Calculated properties

LiMnO2 (space group R3m) by GGA-PBE (remark: not the ground state) -> formation energy -1.7 eV/atom; vs experiment: LiMnO2 (Pmmn): formation enthalpy = -839.4 kJ/mol (powder, 300 K)